tetragonal Mn2B: calculated and measured properties

Lattice constant a. Measurements give 5.15 Å (CuAl2 type (C16)). Calculations give 5.102 Å with DFT (r2SCAN), 5.062 Å with optB88-vdW, 4.972 Å with DFT (LDA), 5.141 Å with vdW-DF2, 5.393 Å with PBE0, 5.087 Å with MS2, 5.327 Å with HSE06+D3, 5.155 Å with r2SCANh, 5.383 Å with hybrid DFT (HSE06), 5.081 Å with r2SCAN+D4, 5.08 Å with rVV10, 5.064 Å with DFT-PBE, 5.011 Å with DFT-PBEsol and 5.027 Å with PBE+D3.

Density. Measurements give 7.2 g/cm³ (tetragonal, 298 K), 7.18 g/cm³ (tetragonal, theoretical density) and 7.19 g/cm³ (CuAl2 type, X-ray density, X-ray diffraction). Calculations give 7.3 g/cm³ with DFT (r2SCAN).

Volume. Measurements give 9.29 Å³/atom (diffraction). Calculations give 8.94 Å³/atom with rVV10, 8.3 Å³/atom with DFT (LDA), 9.16 Å³/atom with DFT (r2SCAN), 9.1 Å³/atom with PET-OMATPES (a learned potential that was trained on r2SCAN), at its own relaxed structure and not DFT's, 9.16 Å³/atom with SCAN, 11.31 Å³/atom with hybrid DFT (HSE06), 8.87 Å³/atom with DFT-PBE, 9.35 Å³/atom with vdW-DF2, 9.03 Å³/atom with BEEF-vdW, 11.35 Å³/atom with PBE0, 8.52 Å³/atom with DFT-PBEsol, 9.23 Å³/atom with BLYP, 10.93 Å³/atom with HSE06+D3 and 11.39 Å³/atom with B3LYP.

Formation energy. Experiment gives -91.6 kJ/mol, or -0.316 eV/atom (formation enthalpy, tetragonal, 298 K). Calculations give 0.145 eV/atom with B3LYP, -0.315 eV/atom with r2SCAN+D4, -0.443 eV/atom with DFT-PBEsol, -0.496 eV/atom with revPBE+D3, -0.38 eV/atom with PET-OMat (a learned potential that was trained on PBE), at its own relaxed structure and not DFT's, -0.286 eV/atom with SCAN, -0.397 eV/atom with DFT-PBE, -0.068 eV/atom with LAK, -0.443 eV/atom with optB86b-vdW, 0.175 eV/atom with PBE0, -0.387 eV/atom with RPBE, -0.443 eV/atom with DFT (LDA), -0.404 eV/atom with MACE-MPA-0 (a learned potential that was trained on PBE), at its own relaxed structure and not DFT's and 0.178 eV/atom with hybrid DFT (HSE06).

Lattice constant c. Experiment gives 4.208 Å (CuAl2 type, X-ray diffraction), 4.209 Å (tetragonal) and 4.21 Å (CuAl2 type (C16)). Calculations give 4.027 Å with DFT (LDA), 4.15 Å with DFT-PBE, 4.111 Å with rev-vdW-DF2, 4.203 Å with RPBE, 4.208 Å with r2SCAN+D3, 4.801 Å with r2SCAN0, 4.243 Å with MS2, 4.682 Å with PBE0, 4.072 Å with DFT-PBEsol, 4.059 Å with AM05, 4.684 Å with hybrid DFT (HSE06), 4.189 Å with revPBE, 4.229 Å with DFT (r2SCAN) and 4.186 Å with BEEF-vdW.